First-principles data

Measurements on RbBr (Fm-3m) find a volume of 40.65 Å³/atom (diffraction). r2SCAN+D3(BJ)-ATM gives rubidium bromide (RbBr) in R3m a cell volume per atom of 41 Å^3/atom.